Na2Li2OS (space group R-3m, No. 166)
functional: GGA-PBEsol
remark: without LO-TO splitting
highest zone-center phonon frequency: 431 cm-1

L12 Nb3Si
functional: SevenNet-l3i5 (machine-learned potential)
remark: without LO-TO splitting
highest zone-center phonon frequency: 234 cm-1

PtAl2 (platinum dialuminide) (space group Fm-3m, No. 225), at the lattice parameters of PtIn2
functional: RPBE
remark: without LO-TO splitting
highest zone-center phonon frequency: 146 cm-1

cubic Ag2O (space group Pn-3m), +1.5% uniaxial strain along [110], other dimensions held
functional: GGA-PBEsol
remark: without LO-TO splitting
highest zone-center phonon frequency: 555 cm-1
measured: unstrained Ag2O (Pn-3m): highest zone-centre phonon = 540 cm⁻¹ (powder, 300 K, far-infrared absorption)

B2NP (space group P3m1), +1% biaxial strain in the (11-20) plane
functional: GFN1-xTB (tight binding)
remark: without LO-TO splitting
highest zone-center phonon frequency: 914 cm-1

trigonal tellurium, under uniaxial strain of +1% in the [1-100] direction
functional: SevenNet-l3i5+D3(BJ) (machine-learned potential)
remark: without LO-TO splitting
highest zone-center phonon frequency: 104 cm-1
measured: unstrained Te (trigonal, P3121): highest zone-centre phonon = 140 cm⁻¹ (300 K, Raman scattering)

Pb2Pd3Al (space group R-3m)
functional: PET-MAD-S 1.6 (machine-learned potential)
remark: without LO-TO splitting
highest zone-center phonon frequency: 266 cm-1

GaAlAs2 (space group P3m1, No. 156), under biaxial strain of -2.4% in the (0001) plane, other dimensions fixed
functional: PET-OMat-S (machine-learned potential)
remark: without LO-TO splitting
highest zone-center phonon frequency: 367 cm-1

K2Hg3Si2S8 (space group C2, No. 5)
functional: PET-OMat-S (machine-learned potential)
remark: without LO-TO splitting
highest zone-center phonon frequency: 524 cm-1

Sn2SSe, sheet, -1.2% uniaxial strain along a shortest lattice vector
functional: GGA-PBE
remark: without LO-TO splitting
highest zone-center phonon frequency: 264 cm-1

WMoO6 (space group P4cc, No. 103)
functional: SevenNet-0 (machine-learned potential)
remark: without LO-TO splitting
highest zone-center phonon frequency: 1031 cm-1

BaSrOS (space group R3m)
functional: GGA-PBE
remark: without LO-TO splitting
highest zone-center phonon frequency: 298 cm-1

MnCoNi2 (space group R3m, No. 160)
functional: MACE-MPA-0 (machine-learned potential)
remark: without LO-TO splitting
highest zone-center phonon frequency: 240 cm-1

Ga4Se3S (space group P3m1, No. 156), (0001)-plane biaxial strain: -2.4%
functional: PBE+D3(BJ)
remark: without LO-TO splitting
highest zone-center phonon frequency: 340 cm-1
measured: unstrained Ga4Se3S (alloy, P-6m2): highest zone-centre phonon = 324.9 cm⁻¹ (300 K, Raman scattering)

Y2O2Se (space group P-3m1), -1% uniaxial strain along [0001]
functional: GGA-PBE
remark: without LO-TO splitting
highest zone-center phonon frequency: 449 cm-1

3R-molybdenum diselenide (space group R3m, No. 160), (0001)-plane biaxial strain: +1.5%
functional: rev-vdW-DF2
remark: without LO-TO splitting
highest zone-center phonon frequency: 333 cm-1
measured: MoSe2 (bilayer, P63/mmc): highest zone-centre phonon = 354 cm⁻¹ (few layers, 2 layers, 4 K, near-resonant Raman)

PdNi7 (space group Pmmm, No. 47)
functional: SevenNet-0 (machine-learned potential)
remark: without LO-TO splitting
highest zone-center phonon frequency: 302 cm-1

HfSiC2 (space group P6_3mc, No. 186)
functional: GGA-PBEsol
remark: without LO-TO splitting
highest zone-center phonon frequency: 815 cm-1

Co3NiSn4 (space group R3, No. 146)
functional: PET-OMat-S (machine-learned potential)
remark: without LO-TO splitting
highest zone-center phonon frequency: 217 cm-1

SrO2 (strontium peroxide) (space group I4/mmm, No. 139), at the lattice parameters of BaO2
functional: GGA-PBEsol
remark: without LO-TO splitting
highest zone-center phonon frequency: 905 cm-1
measured: unstrained SrO2 (I4/mmm): highest zone-centre phonon = 865 cm⁻¹ (powder, Raman)

Sr5Ag4Al (space group P4/mmm, No. 123)
functional: SevenNet-l3i5 (machine-learned potential)
remark: without LO-TO splitting
highest zone-center phonon frequency: 135 cm-1

Heusler TiFe2Sn (space group Fm-3m), -0.5% biaxial strain in the (001) plane
functional: PET-OMAD-S (machine-learned potential)
remark: without LO-TO splitting
highest zone-center phonon frequency: 270 cm-1

tetragonal silicon disulfide
functional: PET-OMat-S+D3(BJ) (machine-learned potential)
remark: without LO-TO splitting
highest zone-center phonon frequency: 542 cm-1
measured: SiS2 (bulk chain structure of edge-sharing tetrahedra, Ibam): highest zone-centre phonon = 630 cm⁻¹ (Raman)

Y3ScIn4Al4N12 (space group P3m1, No. 156)
functional: GGA-PBEsol
remark: without LO-TO splitting
highest zone-center phonon frequency: 644 cm-1